DFT results

crystal & symmetry & case & method & remark & result & experiment \\
\hline
SnSi2O6 & C222 & - & GGA-PBE & - & me* 0.63 m₀ & - \\
trigonal Te & P3121 & - & GGA-PBEsol & - & volume per atom 32 Å3/atom & volume = 33.94 Å³/atom (diffraction) \\
SrAl2Si2 (strontium aluminum silicide) & P-3m1 & +3% biaxial strain in the (0001) plane & r²SCAN & - & D(E) averaged from about 0.2 eV below to about 0.2 eV above EF 0.115 states/eV per atom & - \\
Ru5Pt & P-6m2 & - & PET-OMat-S (machine-learned potential) & - & c44 110.1 GPa; Poisson's ratio (Voigt–Reuss–Hill average) 0.288; longitudinal sound speed in the polycrystalline material 5.855 km s⁻¹; isotropic aggregate VS 3.197 km s⁻¹; Debye characteristic temperature from elastic data 439.5 K & - \\
ordered Zr0.75Ti0.25O2 & Pmm2 & - & GGA-PBEsol & - & formation enthalpy -3.4 eV per atom & - \\
β1-NiZn & P4/mmm & -3% uniaxial strain along [100] & GGA-PBEsol & - & cell length c 3.319 Å; ρ 9.034 g/cc; average nearest-neighbor distance 2.488 Å; shortest bond length from Ni to its first coordination sphere 2.488 Å; longest Ni bond length in the first coordination shell 2.655 Å; mean lateral strain ε_lat 1.135 % & unstrained NiZn (tetragonally distorted CsCl type, P4/mmm): a = 2.747, c = 3.178 Å \\
Pb4SnS5 & I4/mmm & - & GGA-PBE & - & volume per atom 27 Å3/atom & - \\
YPd2Si2 (yttrium palladium silicide) & I4/mmm & - & GGA-PBEsol & - & ρ0 × λ (∥ c) 7.476 10⁻¹⁶ Ω m² & - \\
Ca4Cl5F3 & P-43m & - & r²SCAN & - & lattice parameter a 6.325 Å; ρ 2.590 g/cc; average nearest-neighbor distance 2.714 Å & - \\
WMo3S4Se4 & Pm & - & PBE+D3(BJ) & - & lattice parameter a 5.558 Å; unit-cell edge length b 3.213 Å; cell length c 12.50 Å; ρ 6.816 g/cc; average nearest-neighbor distance 2.442 Å; β (conventional cell) 90.89 degrees & - \\
wurtzite InSb & P6_3mc & - & PET-OMAD-S+D3(BJ) (machine-learned potential) & without LO-TO splitting & highest optical phonon frequency at Γ 182 cm⁻¹ & InSb (zincblende, F-43m): highest zone-centre phonon = 179.6 cm⁻¹ (300 K, polarized micro-Raman) \\
Ru-Co-Ni compound RuCo2Ni & P4/mmm & - & GGA-PBE & - & basal-plane ρλ 6.026 10⁻¹⁶ Ω m²; ρ0 × λ (∥ c) 6.058 10⁻¹⁶ Ω m² & - \\